formula & symmetry & case & method & remark & net magnetization [μB/atom] & experiment \\
\hline
rock-salt CeSb(001) surface & - & 12.5 Å thick & PBEsol+SOC & - & 0.37 & - \\
Y₅AuTe₄ & - & slab model of the (001) surface, approximately 9 Å thick, indexed in the ordered unit cell, with Gd on the outermost Y sites & HISS & - & 2.48 & - \\
CoAu₂AgIn & P3m1, trigonal & - & PBEsol & - & 0.25 & - \\
rock-salt CrN(001) surface & - & 6.1 Å thick & r2SCAN+rVV10 & not the ground state & 1.50 & - \\
ZrCoC & P6̄2m, hexagonal & - & r²SCAN & - & 0.39 & - \\
BaMnWO₆(112̄0) surface & P312, trigonal & 10.2 Å thick & PBEsol & - & 0.33 & - \\
CrAsTe(100) surface & Pca2₁, orthorhombic & 12.6 Å thick & r²SCAN & - & 1.00 & - \\
GdPtP(112̄0) surface & P6̄m2, hexagonal & 4.1 Å thick & PBEsol+SOC & - & 2.33 & - \\
BaFeNiP2O8 & R3 & - & PBEsol & - & 0.46 & - \\
SrFe₂O₆ & P3̄1m, trigonal & - & MGGAC & - & 0.67 & - \\
CrMnRuSb(110) surface & F4̄3m, cubic & 4.3 Å thick & r²SCAN & - & 2.02 & - \\
MnPtCuAl & F4̄3m, cubic & - & vdW-DF-cx & - & 0.91 & - \\
BaAgVTe3 & P21/m & (001) surface, 9.5 Å film & HISS & - & 0.33 & - \\
Na₂ZnFeF₆ & Amm2, orthorhombic & - & HSE06 & - & 0.40 & - \\
CaCo₄As₂ & - & slab model of the (100) surface, approximately 14 Å thick, indexed in the ordered unit cell, with Sb on the outermost As sites & r²SCAN & - & 0.77 & - \\
MgMnP(100) surface & P4/nmm, tetragonal & 9.3 Å thick & LDA & - & 0.82 & - \\
Tb₂Co₂Al(100) surface & Immm, orthorhombic & 6.0 Å thick & PBEsol & - & 2.47 & - \\
Fe₅Pd₇(100) surface & C2/m, monoclinic & 6.6 Å thick & r2SCAN+rVV10 & - & 1.55 & - \\
BaCo₂N₂ & - & slab model of the (101) surface, approximately 8 Å thick, indexed in the ordered unit cell, with Fe on the outermost Co sites & PBEsol & - & 0.11 & - \\
Rb₂MnI₆(111) surface & Fm3̄m, cubic & 6.4 Å thick & PBEsol & - & 0.33 & - \\
MnFeB2 & Amm2 & (010) surface, 5.8 Å film & r²SCAN & - & 1.20 & - \\
Sr₃Co₂O₄Cl₂ & - & slab model of the (101) surface, around 8 angstroms thick, outermost cobalt swapped out for iron & GAM & - & 0.55 & - \\
FeCoNi3 & I4mm & (110) surface, 6.9 Å film & r²SCAN & - & 1.42 & - \\
Rb₂TiF₅ & Immm, orthorhombic & - & r2SCAN+D3(BJ) & - & 0.12 & - \\
U₄Pd₃PtAu₁₆ & P4̄3m, cubic & - & r²SCAN & - & 0.45 & - \\
CrIrGa₂(110) surface & Fm3̄m, cubic & 4.3 Å thick & r²SCAN & - & 1.03 & - \\
NiO₂F(110) surface & C222₁, orthorhombic & 4.0 Å thick & r²SCAN & - & 0.25 & - \\
Ti₂MnFe & Fm3̄m, cubic & - & LDA & - & 0.10 & - \\
Ti₃Ru & Fm3̄m, cubic & - & r²SCAN & - & 0.72 & - \\
RbMgCrBr₆(112̄0) surface & P312, trigonal & 6.6 Å thick & HSE06 & - & 0.33 & - \\
UPO4Cl & Cmcm & - & PBEsol+SOC & doubtful: differences from other cells or methods may come from unequal k-meshes, smearings or other settings & 0.23 & - \\
MnRhCoGa & F4̄3m, cubic & - & PBEsol & - & 1.02 & MnRhCoGa (alloy, Fm-3m): saturation moment per atom = 0.8475 μB (5 K, SQUID magnetometry) \\